Relaxed structures from a DFT study of Fe on Dy's site in Dy2O3 (Ia-3)

They can include metastable forms and reference structures, such as a clean host or a free molecule. Learned potentials proposed many of the starting structures, and made any amorphous part.

A periodic cell (Dy31FeO48, charge -3, net moment 4 μB), relaxed in DD-RSH-CAM with forces of up to 0.13 eV/Å left:
80
Lattice="0 0 -10.5989 0 10.5989 0 10.5989 0 0" pbc="T T T"
Dy 7.965 7.63 -10.594
Dy 2.59 8.312 -10.597
Fe 0.036 10.589 -10.592
Dy 8.121 2.342 -10.456
Dy 10.474 5.17 -10.481
O 6.634 3.883 -9.689
O 3.826 1.362 -9.56
O 9.091 9.197 -9.555
O 1.476 6.657 -9.539
O 9.746 1.257 -9.272
O 6.349 6.77 -9.25
O 1.162 3.787 -9.204
O 4.264 9.084 -9.237
O 6.707 1.015 -9.107
O 3.927 4.269 -9.092
O 9.209 6.438 -9.087
O 1.392 9.538 -9.111
Dy 5.314 2.641 -8.326
Dy 0.002 7.993 -8.324
Dy 7.709 5.122 -8.096
Dy 2.963 -0.001 -7.977
Dy 8.352 10.582 -7.996
Dy 2.308 5.304 -7.949
Dy 10.457 2.737 -7.732
Dy 5.345 7.924 -7.621
O 1.381 1.024 -6.794
O 3.932 6.364 -6.8
O 6.685 9.55 -6.802
O 4.253 1.496 -6.679
O 6.336 3.789 -6.698
O 1.056 6.82 -6.655
O 9.568 9.108 -6.66
O 9.206 4.356 -6.635
O 3.814 9.23 -6.353
O 9.104 1.391 -6.348
O 1.476 3.95 -6.344
O 6.806 6.668 -6.329
Dy 0.005 0.026 -5.323
Dy 5.313 0.012 -5.311
Dy 2.621 2.314 -5.341
Dy 7.959 3.008 -5.306
Dy 0.012 5.311 -5.266
Dy 5.319 5.305 -5.334
Dy 2.645 7.631 -5.297
Dy 7.953 8.285 -5.306
O 3.783 3.937 -4.269
O 6.798 1.375 -4.244
O 9.115 6.699 -4.222
O 1.489 9.236 -4.235
O 1.048 1.502 -3.936
O 9.566 3.797 -3.917
O 4.248 6.796 -3.941
O 6.34 9.109 -3.934
O 3.917 1.048 -3.815
O 6.658 4.254 -3.819
O 1.371 6.4 -3.764
O 9.222 9.567 -3.804
Dy 5.295 2.648 -2.986
Dy 10.579 7.985 -2.928
Dy 8.282 5.3 -2.654
Dy 2.277 0.019 -2.612
Dy 7.638 0.04 -2.596
Dy 2.954 5.297 -2.643
Dy 10.587 2.605 -2.282
Dy 5.284 7.959 -2.321
O 9.245 1.039 -1.476
O 1.352 4.234 -1.476
O 6.639 6.355 -1.527
O 3.912 9.559 -1.497
O 6.31 1.494 -1.381
O 4.22 3.815 -1.395
O 9.525 6.768 -1.356
O 0.994 9.169 -1.326
O 9.073 3.905 -1.154
O 3.758 6.694 -1.079
O 6.78 9.223 -1.063
O 1.508 1.367 -1.047
Dy 5.325 0.013 -0.01
Dy 2.636 2.964 -0.006
Dy 5.263 5.315 -0.01

A periodic cell (Dy31FeO48, charge +3, net moment 4 μB), relaxed in HSE06 with forces of up to 0.11 eV/Å left:
80
Lattice="0 0 -10.5989 0 10.5989 0 10.5989 0 0" pbc="T T T"
Dy 2.66 2.972 -10.574
Dy 5.285 5.287 -10.585
Dy 5.279 10.57 -10.591
O 6.804 3.92 -9.571
O 9.59 9.498 -9.615
O 3.832 1.36 -9.534
O 1.476 6.717 -9.505
O 9.792 1.6 -9.429
O 0.419 9.723 -9.266
O 1.016 3.784 -9.219
O 6.331 6.83 -9.248
O 4.003 9.093 -9.22
O 6.772 1.02 -9.126
O 3.927 4.232 -9.09
O 9.189 6.385 -9.106
Dy 5.34 2.648 -8.3
Dy 10.557 7.767 -8.166
Dy 3.046 0.09 -7.856
Dy 2.345 5.294 -7.925
Dy 7.586 5.3 -7.934
Dy 8.294 10.581 -7.868
Dy 5.256 7.942 -7.626
Dy 0.056 2.697 -7.533
O 1.377 1.013 -6.793
O 9.242 4.286 -6.79
O 3.925 6.353 -6.786
O 6.683 9.564 -6.834
O 4.271 1.474 -6.683
O 6.347 3.795 -6.676
O 9.521 9.071 -6.682
O 1.072 6.771 -6.621
O 9.103 1.373 -6.429
O 6.765 6.683 -6.363
O 1.521 3.918 -6.334
O 3.807 9.245 -6.327
Dy 2.676 2.312 -5.272
Dy 7.943 2.993 -5.302
Dy 5.3 5.294 -5.295
Dy 2.676 7.607 -5.254
Dy 7.931 8.255 -5.288
Dy 0.005 10.583 -5.279
Dy 5.327 10.591 -5.272
Dy 0.019 5.283 -5.247
O 6.835 1.356 -4.247
O 3.811 3.917 -4.246
O 9.108 6.665 -4.248
O 1.499 9.23 -4.234
O 1.057 1.496 -3.923
O 9.558 3.778 -3.923
O 4.271 6.781 -3.902
O 6.352 9.091 -3.904
O 3.952 1.044 -3.802
O 6.681 4.251 -3.805
O 1.376 6.355 -3.759
O 9.222 9.548 -3.821
Dy 5.317 2.651 -2.986
Dy 10.576 7.953 -2.99
Dy 2.337 0.008 -2.69
Dy 8.294 5.28 -2.666
Dy 7.618 10.565 -2.651
Dy 2.992 5.27 -2.65
Dy 0.007 2.666 -2.319
Dy 5.303 7.933 -2.309
O 9.308 0.947 -1.465
O 1.375 4.22 -1.476
O 6.696 6.347 -1.468
O 3.922 9.53 -1.503
O 6.343 1.46 -1.368
O 4.257 3.783 -1.352
O 9.57 6.778 -1.369
O 0.944 9.238 -1.343
O 9.109 3.902 -1.053
O 1.459 1.314 -0.992
O 3.773 6.673 -1.035
O 6.838 9.226 -0.969
Fe 0.089 0.116 -0.433
Dy 7.901 2.315 -0.061
Dy 7.93 7.55 -0.067
Dy 2.611 8.234 -0.101
Dy 10.597 5.281 -0.011

A periodic cell (Dy31FeO48, charge +2, net moment 7 μB), relaxed in HSE06 with forces of up to 0.10 eV/Å left:
80
Lattice="0 0 -10.5989 0 10.5989 0 10.5989 0 0" pbc="T T T"
Dy 2.649 2.999 -10.552
Dy 2.671 8.329 -10.565
Dy 7.998 2.307 -10.549
Fe 10.519 10.552 -10.318
O 3.785 1.363 -9.605
O 6.823 3.92 -9.569
O 1.499 6.712 -9.57
O 9.168 9.292 -9.639
O 9.673 1.381 -9.262
O 1.037 3.822 -9.237
O 6.348 6.813 -9.247
O 4.23 9.111 -9.234
O 1.285 9.678 -9.17
O 6.69 1.049 -9.104
O 3.902 4.237 -9.135
O 9.234 6.373 -9.124
Dy 5.308 2.658 -8.301
Dy 0.001 7.959 -8.312
Dy 2.979 0.029 -7.951
Dy 2.307 5.319 -7.953
Dy 7.613 5.314 -7.96
Dy 8.298 10.584 -7.945
Dy 0.029 2.641 -7.617
Dy 5.293 7.946 -7.615
O 1.384 1.05 -6.777
O 9.234 4.243 -6.831
O 3.925 6.345 -6.803
O 6.665 9.557 -6.81
O 4.258 1.503 -6.69
O 6.342 3.805 -6.692
O 1.044 6.82 -6.682
O 9.557 9.103 -6.692
O 9.109 1.367 -6.373
O 1.507 3.934 -6.36
O 6.795 6.674 -6.357
O 3.779 9.239 -6.348
Dy 0 0.012 -5.32
Dy 5.305 0.006 -5.315
Dy 2.672 2.337 -5.311
Dy 7.942 2.988 -5.329
Dy -0.001 5.295 -5.335
Dy 5.303 5.298 -5.308
Dy 2.661 7.6 -5.297
Dy 7.933 8.293 -5.328
O 6.819 1.357 -4.252
O 9.098 6.676 -4.267
O 3.827 3.922 -4.241
O 1.507 9.223 -4.179
O 1.069 1.516 -3.913
O 9.547 3.798 -3.945
O 4.255 6.792 -3.925
O 6.353 9.116 -3.916
O 3.929 1.048 -3.78
O 6.683 4.254 -3.812
O 1.361 6.328 -3.801
O 9.23 9.558 -3.84
Dy 10.545 7.918 -3.065
Dy 5.342 2.656 -2.98
Dy 2.32 0.028 -2.726
Dy 2.997 5.287 -2.654
Dy 8.276 5.299 -2.666
Dy 7.627 10.549 -2.675
Dy 10.578 2.7 -2.35
Dy 5.276 7.949 -2.308
O 1.385 4.16 -1.507
O 6.679 6.36 -1.509
O 3.85 9.57 -1.492
O 9.423 0.93 -1.397
O 6.481 1.5 -1.37
O 4.25 3.768 -1.356
O 9.602 6.829 -1.384
O 0.77 9.206 -1.21
O 9.106 3.918 -1.064
O 6.775 9.231 -1.055
O 3.781 6.685 -1.032
O 1.17 1.084 -0.938
Dy 5.321 0.014 -0.009
Dy 0.007 5.309 -0.006
Dy 5.308 5.303 -0.013
Dy 7.955 7.627 -0.022

A periodic cell (Dy31FeO48, charge +2, net moment 3 μB), relaxed in HSE06:
80
Lattice="0 0 -10.5989 0 10.5989 0 10.5989 0 0" pbc="T T T"
Fe -0.001 0.003 -10.593
Dy 7.981 2.246 -10.573
Dy 2.642 2.979 -10.543
O 9.332 9.39 -9.845
O 3.841 1.382 -9.563
O 6.835 3.911 -9.566
O 1.499 6.732 -9.57
O 9.842 1.267 -9.386
O 6.356 6.828 -9.252
O 1.213 9.84 -9.331
O 1.034 3.839 -9.222
O 4.152 9.106 -9.24
O 6.734 1.033 -9.104
O 3.917 4.244 -9.103
O 9.236 6.448 -9.108
Dy 5.33 2.66 -8.289
Dy 0.038 7.981 -8.349
Dy 2.983 0.062 -7.956
Dy 7.62 5.321 -7.956
Dy 8.343 10.562 -7.982
Dy 2.311 5.328 -7.941
Dy 0.062 2.646 -7.618
Dy 5.273 7.951 -7.624
O 1.38 1.035 -6.761
O 9.249 4.243 -6.831
O 3.916 6.359 -6.787
O 6.685 9.561 -6.839
O 4.244 1.497 -6.682
O 6.358 3.814 -6.683
O 1.035 6.836 -6.689
O 9.565 9.099 -6.736
O 9.104 1.36 -6.45
O 1.496 3.918 -6.356
O 6.784 6.679 -6.362
O 3.77 9.249 -6.359
Dy 2.66 2.311 -5.27
Dy 7.951 2.975 -5.326
Dy 5.298 5.298 -5.301
Dy 10.596 5.299 -5.299
Dy 2.644 7.621 -5.274
Dy 7.936 8.285 -5.33
Dy 5.298 10.597 -5.301
Dy 10.597 10.596 -5.3
O 6.827 1.347 -4.245
O 3.81 3.92 -4.242
O 9.097 6.679 -4.248
O 1.49 9.238 -4.157
O 1.029 1.498 -3.871
O 9.56 3.761 -3.915
O 4.24 6.784 -3.921
O 6.352 9.099 -3.921
O 3.911 1.035 -3.766
O 6.68 4.24 -3.816
O 1.346 6.356 -3.772
O 9.216 9.56 -3.842
Dy 5.321 2.646 -2.981
Dy 10.538 7.955 -2.979
Dy 8.286 5.268 -2.663
Dy 2.245 0.036 -2.614
Dy 2.974 5.276 -2.648
Dy 7.62 10.542 -2.645
Dy 5.266 7.938 -2.315
Dy 10.558 2.608 -2.25
O 1.359 4.153 -1.495
O 6.679 6.355 -1.5
O 3.87 9.57 -1.502
O 6.439 1.494 -1.365
O 4.241 3.771 -1.352
O 9.56 6.757 -1.382
O 9.379 0.768 -1.277
O 0.767 9.325 -1.222
O 9.099 3.868 -1.033
O 3.762 6.685 -1.038
O 6.759 9.22 -1.04
O 1.274 1.218 -0.767
Dy 7.951 7.618 -0.067
Dy 5.298 0.001 -0.003
Dy 0.001 5.298 -0.006
Dy 5.298 5.297 -0.001
Dy 2.615 8.349 -0.043

A periodic cell (Dy31FeO48, charge +1, net moment 6 μB), relaxed in HSE06 with forces of up to 0.16 eV/Å left:
80
Lattice="0 0 -10.5989 0 10.5989 0 10.5989 0 0" pbc="T T T"
Dy 2.634 3.019 -10.555
Dy 10.59 5.316 -10.597
Dy 8.024 2.282 -10.543
Fe 10.576 10.481 -10.477
O 9.196 9.283 -9.685
O 3.785 1.375 -9.612
O 6.825 3.916 -9.568
O 1.495 6.699 -9.563
O 9.676 1.363 -9.268
O 1.028 3.835 -9.222
O 6.346 6.81 -9.247
O 4.226 9.122 -9.244
O 1.297 9.675 -9.185
O 6.692 1.042 -9.102
O 3.905 4.242 -9.12
O 9.228 6.384 -9.109
Dy 5.313 2.651 -8.304
Dy 0.017 7.972 -8.329
Dy 2.977 0.022 -7.969
Dy 7.611 5.312 -7.959
Dy 8.326 10.58 -7.975
Dy 2.3 5.32 -7.94
Dy 0.019 2.624 -7.624
Dy 5.285 7.959 -7.624
O 1.383 1.043 -6.772
O 9.231 4.243 -6.826
O 3.922 6.351 -6.8
O 6.67 9.556 -6.812
O 4.253 1.502 -6.69
O 6.338 3.804 -6.693
O 1.039 6.82 -6.682
O 9.561 9.099 -6.701
O 9.103 1.359 -6.373
O 6.791 6.674 -6.356
O 3.778 9.239 -6.357
O 1.501 3.927 -6.344
Dy 5.29 0.001 -5.302
Dy 2.66 2.309 -5.285
Dy 7.939 2.981 -5.332
Dy 5.296 5.298 -5.309
Dy 10.592 5.311 -5.32
Dy 2.647 7.614 -5.294
Dy 7.945 8.289 -5.32
Dy 0.003 10.597 -5.31
O 9.092 6.674 -4.256
O 6.819 1.352 -4.248
O 3.818 3.92 -4.245
O 1.503 9.232 -4.207
O 1.043 1.505 -3.891
O 9.538 3.799 -3.946
O 4.255 6.8 -3.932
O 6.363 9.118 -3.914
O 3.914 1.034 -3.768
O 6.667 4.241 -3.819
O 1.361 6.342 -3.789
O 9.237 9.552 -3.826
Dy 5.322 2.636 -2.978
Dy 10.58 7.953 -2.964
Dy 2.997 5.295 -2.659
Dy 8.267 5.301 -2.666
Dy 7.641 10.554 -2.667
Dy 2.226 10.591 -2.625
Dy 10.583 2.722 -2.342
Dy 5.274 7.959 -2.309
O 1.377 4.211 -1.502
O 6.658 6.355 -1.51
O 3.889 9.584 -1.502
O 9.473 0.918 -1.387
O 6.484 1.497 -1.372
O 4.247 3.774 -1.359
O 9.539 6.771 -1.38
O 0.914 9.174 -1.287
O 9.1 3.905 -1.058
O 6.787 9.234 -1.057
O 3.781 6.682 -1.047
O 1.211 1.268 -0.863
Dy 5.313 0.008 -0.014
Dy 5.301 5.305 -0.012
Dy 7.955 7.621 -0.028
Dy 2.611 8.334 -0.021

A periodic cell (Dy31FeO48, charge +1, net moment 4 μB), relaxed in HSE06 with forces of up to 0.18 eV/Å left:
80
Lattice="0 0 -10.5989 0 10.5989 0 10.5989 0 0" pbc="T T T"
Fe 10.591 10.592 -10.595
Dy 7.987 2.265 -10.539
Dy 2.633 2.974 -10.549
O 9.313 9.391 -9.822
O 3.825 1.381 -9.565
O 6.819 3.924 -9.552
O 1.497 6.725 -9.57
O 9.656 1.437 -9.255
O 6.358 6.831 -9.253
O 1.228 9.819 -9.329
O 1.044 3.842 -9.218
O 4.167 9.115 -9.237
O 6.688 1.031 -9.093
O 3.913 4.248 -9.106
O 9.237 6.442 -9.107
Dy 0.036 8.002 -8.361
Dy 5.314 2.659 -8.286
Dy 8.352 0.016 -7.984
Dy 2.969 0.051 -7.968
Dy 7.619 5.325 -7.952
Dy 2.304 5.325 -7.941
Dy 0.019 2.645 -7.62
Dy 5.281 7.965 -7.627
O 1.371 1.042 -6.768
O 9.237 4.255 -6.815
O 3.926 6.356 -6.797
O 6.681 9.566 -6.831
O 4.235 1.498 -6.681
O 6.351 3.813 -6.679
O 1.033 6.839 -6.695
O 9.564 9.113 -6.743
O 9.099 1.366 -6.377
O 6.782 6.682 -6.362
O 3.776 9.247 -6.365
O 1.511 3.936 -6.338
Dy 5.301 -0.001 -5.301
Dy 2.65 2.305 -5.267
Dy 7.948 2.985 -5.311
Dy 5.3 5.299 -5.301
Dy 10.597 5.301 -5.301
Dy 2.648 7.615 -5.294
Dy 7.946 8.293 -5.334
Dy 10.597 10.598 -5.301
O 9.083 6.663 -4.266
O 6.823 1.353 -4.238
O 3.815 3.916 -4.244
O 1.498 9.234 -4.228
O 1.03 1.486 -3.86
O 9.564 3.759 -3.908
O 4.244 6.785 -3.925
O 6.359 9.1 -3.923
O 3.916 1.031 -3.776
O 6.67 4.24 -3.804
O 1.362 6.344 -3.789
O 9.223 9.557 -3.835
Dy 5.314 2.631 -2.975
Dy 10.575 7.954 -2.986
Dy 2.98 5.27 -2.653
Dy 8.292 5.274 -2.664
Dy 7.628 10.55 -2.633
Dy 2.243 10.585 -2.616
Dy 5.283 7.939 -2.318
Dy 10.559 2.597 -2.241
O 1.359 4.159 -1.495
O 6.684 6.351 -1.497
O 3.909 9.567 -1.514
O 6.43 1.485 -1.365
O 9.556 6.754 -1.386
O 0.947 9.153 -1.352
O 9.37 0.784 -1.278
O 4.24 3.768 -1.35
O 3.777 6.672 -1.053
O 9.099 3.877 -1.034
O 6.771 9.219 -1.039
O 1.277 1.204 -0.78
Dy 7.963 7.622 -0.06
Dy 2.615 8.334 -0.066
Dy 5.298 0.001 -0.005
Dy 5.299 5.299 -0.002
Dy 10.597 5.298 -0.002

A periodic cell (Dy31FeO48, charge -3, net moment 4 μB), relaxed in HSE06:
80
Lattice="0 0 -10.5989 0 10.5989 0 10.5989 0 0" pbc="T T T"
Dy 7.963 7.63 -10.596
Dy 2.589 8.318 -10.595
Fe 0.03 10.585 -10.596
Dy 8.129 2.336 -10.454
Dy 10.475 5.17 -10.482
O 6.641 3.882 -9.694
O 3.825 1.363 -9.56
O 9.087 9.193 -9.555
O 1.478 6.654 -9.546
O 9.755 1.257 -9.274
O 1.159 3.787 -9.206
O 6.346 6.772 -9.248
O 4.266 9.084 -9.24
O 6.71 1.014 -9.104
O 3.928 4.27 -9.086
O 9.21 6.431 -9.086
O 1.392 9.537 -9.103
Dy 5.314 2.64 -8.33
Dy 0.005 7.992 -8.327
Dy 7.709 5.12 -8.101
Dy 2.963 -0.001 -7.975
Dy 8.357 10.578 -7.996
Dy 2.306 5.31 -7.949
Dy 10.455 2.739 -7.734
Dy 5.339 7.927 -7.62
O 1.378 1.025 -6.795
O 3.933 6.36 -6.8
O 6.684 9.555 -6.806
O 4.257 1.503 -6.679
O 6.337 3.786 -6.7
O 1.053 6.823 -6.653
O 9.571 9.104 -6.658
O 9.207 4.358 -6.64
O 9.102 1.391 -6.351
O 1.48 3.949 -6.344
O 6.806 6.67 -6.327
O 3.809 9.231 -6.348
Dy 0.006 0.026 -5.323
Dy 5.31 0.01 -5.311
Dy 2.621 2.308 -5.336
Dy 7.961 3.007 -5.305
Dy 0.016 5.311 -5.263
Dy 5.321 5.305 -5.334
Dy 2.644 7.63 -5.293
Dy 7.952 8.289 -5.305
O 6.802 1.374 -4.25
O 3.783 3.937 -4.273
O 9.111 6.697 -4.227
O 1.489 9.237 -4.236
O 1.041 1.506 -3.939
O 9.568 3.795 -3.918
O 4.252 6.796 -3.941
O 6.336 9.105 -3.934
O 3.919 1.044 -3.811
O 6.659 4.255 -3.818
O 1.371 6.396 -3.758
O 9.223 9.569 -3.803
Dy 5.296 2.644 -2.987
Dy 10.577 7.985 -2.928
Dy 8.284 5.302 -2.654
Dy 2.272 0.022 -2.611
Dy 7.637 0.04 -2.597
Dy 2.956 5.293 -2.641
Dy 10.589 2.605 -2.279
Dy 5.28 7.96 -2.317
O 9.243 1.042 -1.483
O 1.348 4.24 -1.477
O 6.636 6.351 -1.53
O 3.911 9.564 -1.499
O 6.31 1.497 -1.379
O 4.228 3.812 -1.394
O 9.528 6.768 -1.353
O 0.989 9.165 -1.325
O 1.513 1.373 -1.05
O 9.069 3.908 -1.146
O 3.752 6.693 -1.076
O 6.78 9.226 -1.061
Dy 5.324 0.015 -0.01
Dy 2.637 2.965 -0.011
Dy 5.259 5.317 -0.009

A periodic cell (Dy31FeO48, charge +3, net moment 4 μB), relaxed in DD-RSH-CAM with forces of up to 0.17 eV/Å left:
80
Lattice="0 0 -10.5989 0 10.5989 0 10.5989 0 0" pbc="T T T"
Dy 7.994 2.281 -10.567
Dy 2.639 2.981 -10.574
Dy 10.597 5.278 -10.582
Dy 2.668 8.298 -10.596
Dy 5.316 10.579 -10.566
O 9.254 9.395 -9.861
O 3.828 1.364 -9.568
O 6.819 3.916 -9.56
O 1.518 6.689 -9.542
O 1.127 9.665 -9.396
O 9.705 1.411 -9.299
O 1.06 3.822 -9.205
O 6.332 6.795 -9.246
O 4.167 9.098 -9.218
O 6.721 1.03 -9.095
O 3.938 4.237 -9.12
O 9.227 6.438 -9.103
Dy 5.316 2.648 -8.288
Dy 0.051 7.907 -8.285
Dy 2.96 0.025 -7.988
Dy 7.621 5.303 -7.964
Dy 8.337 0.03 -7.923
Dy 2.35 5.298 -7.938
Dy 0.026 2.645 -7.628
Dy 5.282 7.96 -7.62
O 1.347 0.99 -6.802
O 9.243 4.235 -6.825
O 3.939 6.358 -6.758
O 6.677 9.575 -6.815
O 4.224 1.454 -6.71
O 6.343 3.822 -6.669
O 1.06 6.814 -6.673
O 9.559 9.106 -6.743
O 9.106 1.359 -6.37
O 6.803 6.691 -6.373
O 3.764 9.25 -6.351
O 1.54 3.911 -6.323
Dy 2.591 2.208 -5.364
Dy 7.942 2.97 -5.315
Dy 0 5.276 -5.307
Dy 5.387 5.381 -5.321
Dy 2.656 7.623 -5.26
Dy 7.942 8.299 -5.331
Dy 5.311 10.597 -5.306
Dy 10.592 10.57 -5.273
O 3.652 3.998 -4.346
O 9.091 6.66 -4.264
O 6.835 1.336 -4.22
O 1.502 9.227 -4.077
O 1.033 1.478 -3.913
O 9.533 3.779 -3.934
O 4.24 6.764 -3.9
O 6.348 9.095 -3.92
O 3.921 1.156 -3.781
O 6.616 4.222 -3.799
O 1.349 6.34 -3.795
O 9.221 9.517 -3.837
Dy 10.517 7.883 -3.014
Dy 5.411 2.578 -2.896
Dy 8.28 5.255 -2.664
Dy 2.334 0.094 -2.617
Dy 2.935 5.364 -2.558
Dy 7.666 10.544 -2.621
Dy 10.574 2.644 -2.293
Dy 5.29 7.95 -2.317
O 1.353 4.225 -1.473
O 6.675 6.34 -1.507
O 3.901 9.562 -1.491
O 9.327 0.931 -1.38
O 4.218 3.796 -1.442
O 9.555 6.741 -1.388
O 6.41 1.465 -1.347
O 0.869 9.209 -1.257
O 9.098 3.897 -1.044
O 3.792 6.689 -1.019
O 6.819 9.21 -0.997
O 1.386 1.318 -0.916
Dy 7.921 7.53 -0.069
Fe 10.597 0.266 -0.032
Dy 5.305 5.276 -0.002

A periodic cell (Dy31FeO48, charge +2, net moment 3 μB), relaxed in DD-RSH-CAM with forces of up to 0.17 eV/Å left:
80
Lattice="0 0 -10.5989 0 10.5989 0 10.5989 0 0" pbc="T T T"
Dy 2.63 2.96 -10.574
Dy 5.27 10.583 -10.597
O 9.397 9.478 -9.659
O 6.817 3.914 -9.57
O 3.834 1.375 -9.537
O 1.481 6.703 -9.544
O 9.848 1.356 -9.396
O 6.351 6.835 -9.252
O 0.994 3.783 -9.215
O 4.075 9.102 -9.231
O 1.223 9.738 -9.223
O 6.739 1.033 -9.118
O 3.914 4.245 -9.101
O 9.213 6.435 -9.099
Dy 5.325 2.662 -8.298
Dy 10.596 7.916 -8.279
Dy 7.604 5.318 -7.951
Dy 3.012 0.078 -7.893
Dy 2.316 5.311 -7.941
Dy 8.286 10.558 -7.911
Dy 5.258 7.944 -7.628
Dy 0.064 2.684 -7.53
O 1.381 1.039 -6.756
O 9.238 4.267 -6.803
O 3.911 6.354 -6.791
O 6.671 9.549 -6.828
O 4.258 1.495 -6.673
O 6.351 3.815 -6.683
O 1.042 6.807 -6.668
O 9.535 9.085 -6.693
O 9.101 1.374 -6.436
O 6.764 6.679 -6.368
O 1.498 3.922 -6.336
O 3.794 9.245 -6.343
Dy 2.665 2.311 -5.26
Dy 7.942 2.992 -5.31
Dy 5.293 5.3 -5.3
Dy 10.593 5.308 -5.272
Dy 2.649 7.615 -5.275
Dy 7.931 8.261 -5.302
Dy 5.306 10.593 -5.279
Dy 10.593 10.588 -5.285
O 6.82 1.362 -4.246
O 3.807 3.923 -4.243
O 9.089 6.666 -4.24
O 1.482 9.231 -4.222
O 1.041 1.492 -3.905
O 9.551 3.78 -3.919
O 4.247 6.784 -3.916
O 6.35 9.095 -3.922
O 3.928 1.043 -3.786
O 6.673 4.251 -3.807
O 1.36 6.357 -3.778
O 9.213 9.544 -3.829
Dy 5.305 2.654 -2.987
Dy 10.569 7.955 -2.982
Dy 7.62 10.567 -2.651
Dy 2.288 0.011 -2.647
Dy 2.975 5.275 -2.648
Dy 8.285 5.28 -2.647
Dy 10.584 2.625 -2.285
Dy 5.298 7.937 -2.319
O 1.359 4.21 -1.476
O 6.695 6.368 -1.471
O 3.904 9.539 -1.504
O 9.301 0.905 -1.419
O 6.364 1.485 -1.369
O 4.24 3.781 -1.357
O 9.553 6.776 -1.365
O 0.914 9.207 -1.324
O 9.096 3.878 -1.03
O 3.783 6.672 -1.049
O 6.785 9.236 -1.019
O 1.39 1.277 -0.94
Fe 0.038 0.008 -0.272
Dy 2.617 8.261 -0.091
Dy 7.915 2.259 -0.041
Dy 5.298 5.293 0.001
Dy 10.584 5.288 -0.002
Dy 7.963 7.641 -0.041

A periodic cell (Dy31FeO48, charge +1, net moment 4 μB), relaxed in DD-RSH-CAM with forces of up to 0.26 eV/Å left:
80
Lattice="0 0 -10.5989 0 10.5989 0 10.5989 0 0" pbc="T T T"
Dy 8.025 2.263 -10.559
Dy 2.66 3.055 -10.536
Fe 10.55 10.482 -10.501
O 9.2 9.282 -9.691
O 3.783 1.383 -9.612
O 6.828 3.913 -9.566
O 1.491 6.702 -9.562
O 9.694 1.345 -9.28
O 1.037 3.841 -9.218
O 6.353 6.812 -9.245
O 4.212 9.124 -9.244
O 1.28 9.689 -9.21
O 6.694 1.042 -9.104
O 3.915 4.255 -9.115
O 9.229 6.385 -9.114
Dy 5.319 2.652 -8.302
Dy 0.015 7.979 -8.332
Dy 2.963 0.024 -7.974
Dy 7.614 5.311 -7.958
Dy 8.326 10.575 -7.982
Dy 2.298 5.325 -7.935
Dy 0.02 2.621 -7.629
Dy 5.285 7.96 -7.625
O 1.38 1.045 -6.765
O 9.233 4.239 -6.823
O 3.922 6.354 -6.796
O 6.672 9.555 -6.812
O 4.249 1.499 -6.693
O 6.343 3.805 -6.691
O 1.04 6.819 -6.682
O 9.556 9.101 -6.702
O 9.103 1.36 -6.383
O 6.787 6.674 -6.358
O 3.778 9.24 -6.362
O 1.497 3.926 -6.346
Dy 5.295 0.001 -5.303
Dy 10.593 0 -5.311
Dy 2.661 2.31 -5.288
Dy 7.942 2.98 -5.328
Dy 5.298 5.297 -5.307
Dy 10.59 5.309 -5.317
Dy 2.648 7.612 -5.294
Dy 7.94 8.287 -5.317
O 9.095 6.675 -4.252
O 6.819 1.355 -4.243
O 3.817 3.92 -4.242
O 1.496 9.226 -4.214
O 1.05 1.495 -3.88
O 9.541 3.794 -3.938
O 4.251 6.794 -3.93
O 6.365 9.122 -3.913
O 3.912 1.035 -3.775
O 6.67 4.24 -3.82
O 1.359 6.346 -3.789
O 9.233 9.551 -3.829
Dy 5.322 2.638 -2.98
Dy 10.573 7.955 -2.964
Dy 2.992 5.296 -2.656
Dy 8.269 5.298 -2.665
Dy 2.239 10.569 -2.653
Dy 7.653 10.569 -2.644
Dy 10.562 2.693 -2.331
Dy 5.277 7.96 -2.314
O 1.378 4.187 -1.497
O 6.663 6.36 -1.509
O 3.883 9.581 -1.5
O 9.466 0.914 -1.371
O 6.461 1.497 -1.371
O 4.251 3.787 -1.359
O 9.543 6.767 -1.381
O 0.898 9.206 -1.287
O 9.1 3.903 -1.057
O 6.778 9.232 -1.056
O 3.783 6.684 -1.047
O 1.257 1.25 -0.831
Dy 5.312 0.009 -0.014
Dy 5.313 5.31 -0.012
Dy 10.59 5.312 -0.001
Dy 7.959 7.626 -0.029
Dy 2.603 8.338 -0.024
